Computed values

WCrSr₂O₆ double perovskite (I4/m) / r2SCAN+U / theoretical VBM–CBM gap: 0.25 eV
monoclinic Au₄P₂S₆ (C2/m) / optB86b-vdW / theoretical VBM–CBM gap: 0.25 eV
CuHgO2 (P21/c) / r2SCAN+rVV10 / theoretical VBM–CBM gap: 0.50 eV
trigonal ScLiK₂F₆ (P-3m1) / HSE06 / theoretical VBM–CBM gap: 8.88 eV
tetragonal CaNaK₃As₂ (P-4m2) / HSE06 / theoretical VBM–CBM gap: 1.41 eV
defect chalcopyrite Al₂ZnSe₄ / DD-RSH-CAM with spin-orbit coupling / theoretical VBM–CBM gap: 3.77 eV; vs experiment: band gap 3.52 eV (13 K, optical energy gap)
orthorhombic TiMnF₇ (Imma) / r2SCAN+U / theoretical VBM–CBM gap: 0.32 eV
monoclinic CdBiO₂Br (P2₁/m) / HSE06 / theoretical VBM–CBM gap: 3.57 eV; vs experiment: CdBiO2Br (alloy, I4/mmm): band gap 2.76 eV (nanostructure, diffuse reflectance)
cubic LaCs₃F₆ (Fm-3m) / HSE06 / theoretical VBM–CBM gap: 7.14 eV
orthorhombic Mg₇Y (Cmcm) / PBE / theoretical VBM–CBM gap: 0.00 eV
rhombohedral SbF₃ (R-3) / HSE06+D3 / theoretical VBM–CBM gap: 6.16 eV; vs experiment: SbF3 (Ama2): optical gap 4.3 eV (UV-vis-NIR absorption edge)
trigonal GaYI (P-3m1) / r2SCAN+D4 / theoretical VBM–CBM gap: 0.00 eV
rhombohedral Mn₄Li₃O₇ (R3) / r2SCAN+U / theoretical VBM–CBM gap: 0.33 eV
LiThNSe (R-3m) / r2SCANh / theoretical VBM–CBM gap: 2.70 eV
Cs2MnO2 (I4/mmm) / HSE06 / theoretical VBM–CBM gap: 2.09 eV
orthorhombic Ti₂ScLiO₆ (Pmc2₁) / HSE06 / theoretical VBM–CBM gap: 4.89 eV
Sc4B5C11 (Pm) / PBE / theoretical VBM–CBM gap: 0.00 eV
hexagonal BiAuK₂Rb₂ (P-6m2) / HSE06 / theoretical VBM–CBM gap: 1.22 eV
Li2Te (P4/nmm) / PBE / theoretical VBM–CBM gap: 2.00 eV
trigonal IrAgK₂Cl₆ (P-3m1) / HSE06 / theoretical VBM–CBM gap: 3.27 eV
hexagonal MgBaSi (P6₃/mmc) / r²SCAN / theoretical VBM–CBM gap: 0.15 eV
monoclinic IrMnCa₂O₆ (P2₁/c) / r²SCAN / theoretical VBM–CBM gap: 0.00 eV
SrCdSiS4 (Ama2) / HSE06 / theoretical VBM–CBM gap: 3.81 eV; vs experiment: band gap 3.61 eV (orthorhombic layered, powder, UV-vis-NIR diffuse reflectance)
AgAuF4 (C2/m) / r²SCAN / theoretical VBM–CBM gap: 1.09 eV